[SevenNet-0 (machine-learned potential)] anti-CdI2-type tantalum hemicarbide: cell volume per atom = 14.0 Å^3/atom [lab value: volume = 13.77 Å³/atom (293 K, diffraction)]
[LDA] germanium carbide (P3m1), (0001) in-plane biaxial strain of -1.5%: conduction-band effective mass = 0.73 m_0
[PBE] ordered AlIn₀.₅Ga₀.₅O₃ (P-6m2): cell volume per atom = 11.2 Å^3/atom
[PBEsol] RuPdNi₂Ge₄ (Pm), (001) in-plane biaxial strain of +1.5%: electronic density of states near the Fermi level (within about 0.2 eV) = 0.374 states/eV per atom, total energy per atom referenced to zero strain = 4.426 meV per atom, mean in-plane stress σ∥ (positive = tensile) = 3.367 GPa
[PBE] ordered Sn₀.₂₅Si₀.₇₅O₂ (Immm): formation energy = -2.22 eV per atom
[PBE] aluminum niobate (Cmmm), (001) in-plane biaxial strain of +2%: length of lattice vector a = 6.561 angstrom, unit cell dimension b = 6.717 angstrom, cell length c = 2.967 angstrom, density ρ = 4.670 g/cm3, average nearest-neighbour interatomic distance = 1.970 angstrom, d_min(Nb–first shell) = 1.993 angstrom
[PBEsol] ordered Ba₀.₅Sr₀.₅RuO₃ (Fm-3m), -1.5% biaxial strain in (111), no Poisson relaxation: net spin moment = 0.27 μ_B/atom
[PBE+D3(BJ)] CuAu-I-type GaAs₀.₅Sb₀.₅, (001) in-plane biaxial strain of +2%: cell volume per atom = 26.6 Å^3/atom
[PBEsol] Ba2TiSnO6 (Amm2), +0.8% uniaxial strain along [100]: static relative permittivity = 28.5
[AM05] W5Mo3 (P2): cell volume per atom = 15.6 Å^3/atom
[LDA] SbFeO₃ (R3c), spin-restricted: cell volume per atom = 10.3 Å^3/atom
[PBE] HfGe3O8 (Cmmm): hole effective mass mh* harmonically averaged over directions = 1.653 m_0
[MACE-MPA-0 (machine-learned potential)] Ga2AlP3 (I-4m2): energy relative to the C222 ordering = -1.153 meV per atom
[PBE] Na2TaNbO6 (R3), +2% biaxial strain in the (0001) plane, other dimensions held (remark: doubtful): conduction-band effective mass = 3.11 m_0
[BLYP] B2 CoFe (Pm-3m): electronic density of states near the Fermi level (within about 0.2 eV) = 0.794 states/eV per atom, average Fermi velocity = 3.703 10⁵ m/s, spin polarization near the Fermi level = -61.93 %, highest spin magnetic moment among all atomic sites = 2.806 μB [lab value: ordered moment = 3 μB (CuZn type, for Fe, ordered state)]
[WC] Cd4Se3Te (P3m1) (remark: doubtful: the gap is so narrow that the bands may be crossed or inverted): calculated band gap = 0.09 eV